Calculated properties

| compound | symmetry | system | theory | remark | result | lab value |
|---|---|---|---|---|---|---|
| SnCGeSi5 | Pmm2 | +2.25% shear strain between [001] and [010] | DFT (r2SCAN) | - | electronic density of states near the Fermi level (within about 0.2 eV) 0.060 states/eV per atom; E_strained − E_unstrained 2.266 meV/atom; shear stress 1.688 GPa | - |
| BaVN₃ | Cmcm | at 8 gigapascals | r2SCAN+SOC | - | electronic density of states near the Fermi level (within about 0.2 eV) 0.153 states/eV per atom | - |
| Ca2IrZnC | P4/mmm | - | DFT (LDA) | - | electronic density of states near the Fermi level (within about 0.2 eV) 0.454 states/eV per atom | - |
| rock-salt titanium nitride | Fm-3m | - | TPSS | - | electronic density of states near the Fermi level (within about 0.2 eV) 0.415 states/eV per atom; average vF 7.151 10⁵ m/s | - |
| Hf₂TiSe₃Te₃ | P3m1 | at 1 gigapascals | N12-SX | - | electronic density of states near the Fermi level (within about 0.2 eV) 0.160 states/eV per atom | - |
| Ta₂WRu | Fm-3m | - | OFR2 | doubtful | electronic density of states near the Fermi level (within about 0.2 eV) 0.442 states/eV per atom; average vF 3.065 10⁵ m/s | - |
| CoGa | P2₁3 | - | r2SCAN+rVV10 | - | electronic density of states near the Fermi level (within about 0.2 eV) 0.774 states/eV per atom; spin polarisation of the electronic states near the Fermi level -54.30 %; maximum site-projected spin moment 1.108 Bohr magnetons | - |
| TiRuIrSn | I-4m2 | - | LDA (VWN) | - | electronic density of states near the Fermi level (within about 0.2 eV) 0.315 states/eV per atom; average vF 5.908 10⁵ m/s | - |
| AuGeAs₂ | C2/m | +1.5% (010) biaxial strain | MVS | - | electronic density of states near the Fermi level (within about 0.2 eV) 0.311 states/eV per atom; average vF 9.243 10⁵ m/s | - |
| MnMoAl | P4/nmm | - | DFT (PBEsol) | - | electronic density of states near the Fermi level (within about 0.2 eV) 0.843 states/eV per atom; Hill shear modulus 95.59 GPa; E_VRH 247.4 GPa; C11 316.5 GPa; C12 113.2 GPa; C13 168.2 GPa | - |
| MgLaNi₂Zn₂ | P-3m1 | - | DFT (PBEsol) | - | electronic density of states near the Fermi level (within about 0.2 eV) 0.481 states/eV per atom; Hill shear modulus 34.33 GPa; E_VRH 91.06 GPa; C11 150.0 GPa; C12 82.45 GPa; C13 51.70 GPa | - |
| VMoN₂ | P-3m1 | - | DFT (r2SCAN) | - | electronic density of states near the Fermi level (within about 0.2 eV) 0.477 states/eV per atom; average vF 4.927 10⁵ m/s; ħω_p (directional average) 6.359 eV; intraband plasma frequency ωp (E ∥ ab) 6.791 eV; Drude plasma energy ħω_p along the c axis 5.391 eV; orientationally averaged ρλ figure of merit 7.132 10⁻¹⁶ Ω m² | - |
| IrRu₃ | P6₃/mmc | - | DFT (r2SCAN) | - | electronic density of states near the Fermi level (within about 0.2 eV) 0.841 states/eV per atom | - |
| VNb₂ | I4/mmm | - | DFT (LDA) | - | electronic density of states near the Fermi level (within about 0.2 eV) 1.498 states/eV per atom; average vF 4.097 10⁵ m/s | - |
| α-titanium | P6₃/mmc | +1% (10-10) biaxial strain | hybrid DFT (HSE06) | - | electronic density of states near the Fermi level (within about 0.2 eV) 0.561 states/eV per atom; average vF 4.208 10⁵ m/s | - |
| PtPd₃ | Cmmm | - | DFT (PBEsol) | - | electronic density of states near the Fermi level (within about 0.2 eV) 2.004 states/eV per atom; average vF 2.728 10⁵ m/s; ħω_p (directional average) 7.138 eV; orientationally averaged ρλ figure of merit 4.449 10⁻¹⁶ Ω m²; energy difference ΔE with respect to the Pm-3m phase -1.07 meV/atom | - |
| YNi₂B₂C (yttrium nickel borocarbide) | I4/mmm | -2.4% (100) biaxial strain | DFT (r2SCAN) | - | electronic density of states near the Fermi level (within about 0.2 eV) 0.433 states/eV per atom; ħω_p (directional average) 4.686 eV; orientationally averaged ρλ figure of merit 10.69 10⁻¹⁶ Ω m²; E_strained − E_unstrained 11.33 meV/atom; avg. in-plane stress (+ = tension) -7.754 GPa | unstrained YNi2B2C (I4/mmm): plasma energy = 4.25 eV (reflectance and EELS) |
| LaPdO₄ | P-1 | - | DFT (PBEsol) | - | electronic density of states near the Fermi level (within about 0.2 eV) 0.610 states/eV per atom; Hill shear modulus 34.88 GPa; E_VRH 93.62 GPa; polycrystalline Poisson's ratio ν (Hill average) 0.342; longitudinal sound speed in the polycrystalline material 4.827 km s⁻¹; polycrystalline shear wave velocity 2.365 km s⁻¹ | - |
| Lu₃AlC | Pm-3m | keeping the Y₃AlC lattice | HSEsol | - | electronic density of states near the Fermi level (within about 0.2 eV) 0.097 states/eV per atom | - |
| YLaRu₂Sn₂ | P4mm | - | optB88-vdW | - | electronic density of states near the Fermi level (within about 0.2 eV) 0.742 states/eV per atom | - |
| TaVCN | P6₃mc | - | r2SCAN+SOC | - | electronic density of states near the Fermi level (within about 0.2 eV) 0.408 states/eV per atom | - |
| SnHg₃Se₂Te₂ | Fmm2 | keeping the SnPb₃Se₂Te₂ lattice | MGGAC | - | electronic density of states near the Fermi level (within about 0.2 eV) 0.220 states/eV per atom | - |
| RuCu | I41/amd | - | r2SCAN+SOC | - | electronic density of states near the Fermi level (within about 0.2 eV) 0.982 states/eV per atom; average vF 3.273 10⁵ m/s | - |
| BaRu₂GeP | I4mm | - | DFT (LDA) | - | electronic density of states near the Fermi level (within about 0.2 eV) 0.411 states/eV per atom | - |
| Ba₂ZrNbO₆ | Fm-3m | at 4 gigapascals | optB88-vdW | - | electronic density of states near the Fermi level (within about 0.2 eV) 0.216 states/eV per atom | - |
| Sn3Si6C | Imm2 | - | DFT (r2SCAN) | - | electronic density of states near the Fermi level (within about 0.2 eV) 0.121 states/eV per atom; Hill shear modulus 47.78 GPa; E_VRH 120.0 GPa; polycrystalline Poisson's ratio ν (Hill average) 0.256; theoretical Vickers hardness (Hv, empirical model) 7.215 GPa; longitudinal sound speed in the polycrystalline material 5.964 km s⁻¹ | - |
| beta-NiMn | - | [111] axis strained by +4.5%, remaining dimensions unchanged | r2SCAN-L | - | electronic density of states near the Fermi level (within about 0.2 eV) 0.707 states/eV per atom; average vF 3.496 10⁵ m/s; spin polarisation of the electronic states near the Fermi level -52.62 %; maximum site-projected spin moment 3.763 Bohr magnetons; E_strained − E_unstrained 18.13 meV/atom; axial stress under uniaxial loading (tensile positive) 11.00 GPa | - |
| AuAg₄ | I4/m | at 10 gigapascals | DFT (r2SCAN) | - | electronic density of states near the Fermi level (within about 0.2 eV) 0.240 states/eV per atom | - |
| Cu₅AgSi | P4/mmm | - | optB88-vdW | - | electronic density of states near the Fermi level (within about 0.2 eV) 0.345 states/eV per atom | - |
| RuPd₃ | Pm-3m | - | BEEF-vdW | - | electronic density of states near the Fermi level (within about 0.2 eV) 1.677 states/eV per atom; average vF 3.081 10⁵ m/s; Hill shear modulus 80.36 GPa; E_VRH 209.7 GPa; C11 247.9 GPa; C12 144.5 GPa | - |
| ScNiSn | F-43m | - | DFT (LDA) | - | electronic density of states near the Fermi level (within about 0.2 eV) 1.064 states/eV per atom; average vF 2.801 10⁵ m/s; Hill shear modulus 46.97 GPa; E_VRH 124.0 GPa; C11 203.5 GPa; C12 71.06 GPa | - |
| ω-Nb | P6/mmm | - | HSEsol | - | electronic density of states near the Fermi level (within about 0.2 eV) 0.807 states/eV per atom; average vF 5.493 10⁵ m/s | - |